| crystal | space group | system | method | result | experiment |
|---|---|---|---|---|---|
| AlCo$_{2}$Fe$_{4}$Mn | Pmma | - | DFT (r2SCAN) | ρ 7.37 g/cm³; decomposition energy (negative if stable) 22 meV per atom; E$_{coh}$ per atom 4.57 eV per atom; N(E$_{F}$) 0.42 per eV per atom | - |
| Rh$_{2}$Y | P6$_{3}$/mmc | (11$\bar{2}$0) slab | DFT (r2SCAN) | surface energy γ 1.89 J m-2 | - |
| PtMnZn$_{37}$HgTe$_{40}$ | Pm | - | r²SCAN+rVV10 | average volume per atom 28.3 Å³ per atom | - |
| AlGaMo | I4$_{1}$/amd | (114) slab | DFT (r2SCAN) | surface energy γ 2.15 J m-2 | - |
| Mo$_{2}$V$_{2}$O$_{11}$ | P$\bar{1}$ | - | DFT (r2SCAN) | G 43 GPa; elastic modulus 109 GPa | - |
| tetragonal NbSrO$_{3}$ | - | - | DFT (r2SCAN) | average volume per atom 13.1 Å³ per atom | NbSrO3 (Pnma): volume 13.07 Å³/atom (diffraction) |
| NiCu$_{3}$K$_{4}$S$_{5}$ | Pm | (102) slab | DFT (r2SCAN) | surface energy γ 0.22 J m-2 | - |
| La2Ni2S | R-3m | - | DFT (r2SCAN) | ρ 6.41 g/cm³; decomposition energy (negative if stable) 27 meV per atom; E$_{coh}$ per atom 5.14 eV per atom; N(E$_{F}$) 0.72 per eV per atom | - |
| Ta7V3O20 | Cmmm | - | DFT (r2SCAN) | total magnetic moment per atom 0.00 μB/atom | - |
| TaV4C5 | I4/m | - | DFT (r2SCAN) | total magnetic moment per atom 0.00 μB/atom | - |
| Ba2YFeO5 | P21/c | - | r²SCAN+U | average volume per atom 16.7 Å³ per atom | - |
| AuZr$_{2}$C | P6$_{3}$/mmc | - | DFT (r2SCAN) | average volume per atom 17.0 Å³ per atom | - |
| AlFe$_{4}$Si$_{3}$ | P4/mmm | - | DFT (r2SCAN) | bulk modulus 255 GPa | - |
| Zr$_{2}$ScRbO$_{6}$ | P$\bar{3}$1m | - | DFT (r2SCAN) | ρ 3.69 g/cm³; decomposition energy (negative if stable) 75 meV per atom; E$_{coh}$ per atom 6.71 eV per atom | - |
| IrRuTe$_{4}$ | P2$_{1}$/c | (10$\bar{1}$) slab | r²SCAN+rVV10 | surface energy γ 0.99 J m-2 | - |
| MoW$_{2}$Ta | P1 | (011) slab | DFT (r2SCAN) | surface energy γ 3.61 J m-2 | - |